Task: estimate the PBEsol result for Ag<sub>6</sub>InSb in I4/mmm.
Answer: mean atomic volume 19 A^3/atom

Q: What does HSE06 give for Al<sub>4</sub>Au<sub>2</sub>La<sub>2</sub>PdPt in Amm2?
A: The calculated energy band gap is 0.0 eV.

Q: What does MACE-MPA-0 (machine-learned potential) give for Cu<sub>7</sub>O<sub>12</sub>Sc in Im-3?
A: The mean atomic volume is 10 A^3/atom.

Task: estimate the rVV10 result for C<sub>4</sub>H<sub>6</sub>I<sub>2</sub>N<sub>2</sub>Zn in Cmcm.
Answer: minimum optical phonon frequency ω<sub>min</sub> at the Γ point (imaginary modes negative) -163.7 cm^-1

Task: estimate the r²SCAN-L result for ordered In<sub>0.5</sub>Ga<sub>0.5</sub>Se in P4/mmm.
Answer: mean density of states in a window of roughly ±0.4 eV centred on E<sub>F</sub> 0.380 states/eV per atom

Q: What does LDA give for GaInSe<sub>2</sub>Te in Cm?
A: The mean density of states in a window of roughly ±0.2 eV centred on E<sub>F</sub> is 0.148 states/eV per atom.

Task: estimate the PBEsol result for AuAg8 in I4/mmm (+1.5% biaxial strain in the (001) plane).
Answer: mean atomic volume 17 A^3/atom

Task: estimate the G0W0+BSE result for C<sub>14</sub>H<sub>24</sub>Sn<sub>2</sub> in C2/m.
Answer: binding energy of the lowest zero-momentum exciton 2.392 eV, excitation energy of the lowest-lying bright excitonic state 6.623 eV and refractive index at 589 nm including excitonic effects 1.631

Q: What does PET-OMAD-S (machine-learned potential) give for As<sub>3</sub>Be<sub>4</sub>K in P4/mmm?
A: The G<sub>Hill</sub> is 31.34 GPa, the VRH-averaged elastic modulus E is 77.08 GPa, the C11 is 132.2 GPa, the C12 is 14.03 GPa, the C13 is 22.86 GPa and the C33 is 63.44 GPa.

Task: estimate the r²SCAN result for Nb4ZnAlC2 in P-6m2.
Answer: reflectance (589 nm) 42.50 %, refractive index at 589 nm 3.075, optical constant k at λ = 589 nm 2.188, refractive index at 193 nm 2.240 and optical constant k at λ = 193 nm 2.218

Task: estimate the r²SCAN+rVV10 result for C<sub>5</sub>H<sub>8</sub>Te<sub>3</sub> in C2/c (pressure: 6 GPa).
Answer: electron effective mass 0.27 mₑ

Task: estimate the PBEsol+U result for Ag<sub>2</sub>MnO<sub>6</sub>Se in R3 (120° spin-spiral state).
Answer: calculated energy band gap 0.4 eV

Task: estimate the PBEsol result for Se<sub>2</sub>Sn<sub>2</sub>Te<sub>3</sub>Zn<sub>3</sub> in C2/m (remark: without LO-TO splitting).
Answer: highest Γ-point phonon frequency 212 cm^-1

Task: estimate the rev-vdW-DF2 result for Ba<sub>2</sub>NbO<sub>6</sub>Tl in Fm-3m (remark: doubtful: it includes the strain energy of another functional's geometry).
Answer: ΔE relative to I4/m 7.71 meV/atom

Q: What does rev-vdW-DF2 give for Sb<sub>2</sub>Sc<sub>4</sub>Se<sub>9</sub> in Cm?
A: The mean atomic volume is 25 A^3/atom.

Q: What does LDA give for CoSe<sub>5</sub>Ta in Cmcm?
A: The mean density of states in a window of roughly ±0.4 eV centred on E<sub>F</sub> is 0.699 states/eV per atom.

Task: estimate the MACE-MPA-0+D3(BJ) (machine-learned potential) result for Ba2OTe in P4/nmm (-1% biaxial strain in the (001) plane).
Answer: mean atomic volume 31 A^3/atom
When unstrained Ba2OTe (P4/nmm) is measured, the volume is 31.49 Å³/atom (200 K, diffraction).

Task: estimate the SOGGA result for Al<sub>3</sub>BN<sub>6</sub>Sc<sub>2</sub> in R3 (+2% (0001) biaxial strain).
Answer: harmonic average of the effective mass of holes over crystal directions 1.115 mₑ, strain-induced change in total energy 6.746 meV/atom and mean in-plane stress (negative in compression) 5.044 GPa

Q: What does PET-OMat-S (machine-learned potential) give for AgCu<sub>3</sub>Ni<sub>2</sub> in P4/mmm?
A: The mean atomic volume is 12 A^3/atom.

Task: estimate the vdW-DF result for Ga5As2Sb3 in R3m.
Answer: mean atomic volume 30 A^3/atom

Q: What does PBEsol give for AuBaSn in P-6m2?
A: The lattice constant a is 4.875 angstrom, the unit cell dimension c is 4.267 angstrom, the ρ<sub>calc</sub> is 8.568 g cm⁻³, the mean nearest-neighbour distance is 3.053 angstrom and the minimum pair distance r<sub>min</sub> around Au sites is 2.814 angstrom.

Q: What does PBEsol give for C<sub>2</sub>InOTi<sub>4</sub> in P-6m2 (remark: without LO-TO splitting)?
A: The highest Γ-point phonon frequency is 681 cm^-1.

Q: What does HSE06+BSE give for CBrN in P4/nmm (at 1.5 GPa)?
A: The binding energy of the lowest zero-momentum exciton is 2.310 eV, the excitation energy of the lowest-lying bright excitonic state is 4.585 eV and the refractive index at 589 nm including excitonic effects is 1.849.

Q: What does SCAN give for Al<sub>3</sub>SSe<sub>3</sub> in R-3m?
A: The calculated energy band gap is 0.0 eV.

Task: estimate the r²SCAN+D3(BJ) result for AuCl<sub>3</sub> in P2<sub>1</sub>/c (+0.5% (001) biaxial strain).
Answer: electron effective mass 2.00 mₑ

Q: What does PET-OMat-S (machine-learned potential) give for Br<sub>3</sub>CsCu in I4/mmm?
A: The bulk modulus is 11 GPa.

Q: What does mTASK give for Sr4Si3O10 in I4/mmm?
A: The harmonic average of the effective mass of holes over crystal directions is 1.104 mₑ.

Q: What does HSE06 give for Li2CaMgBr6 in R3?
A: The calculated energy band gap is 5.6 eV.

Q: What does r²SCAN give for Ag<sub>2</sub>Cu<sub>5</sub>Ni in Pmmm?
A: The mean atomic volume is 13 A^3/atom.

Q: What does MACE-MPA-0 (machine-learned potential) give for B<sub>2</sub>BiO<sub>7</sub>SbSr in R3?
A: The C11 is -67.32 GPa, the C12 is 269.6 GPa, the C13 is 50.19 GPa, the C33 is 129.7 GPa and the C44 is -30.68 GPa.

Task: estimate the r²SCAN result for NbMn4Mo5 in P4/mmm (remark: doubtful).
Answer: magnetic moment 0.6 Bohr magnetons per atom

Task: estimate the PET-MAD-S 1.6 (machine-learned potential) result for F<sub>6</sub>LiRbSn in P312.
Answer: C44 15.43 GPa, Poisson's ratio from the Hill-averaged bulk and shear moduli 0.296, polycrystalline longitudinal sound velocity 3.615 km/s, transverse sound velocity v<sub>t</sub> of the polycrystalline aggregate 1.946 km/s and Debye characteristic temperature from elastic data 252.5 K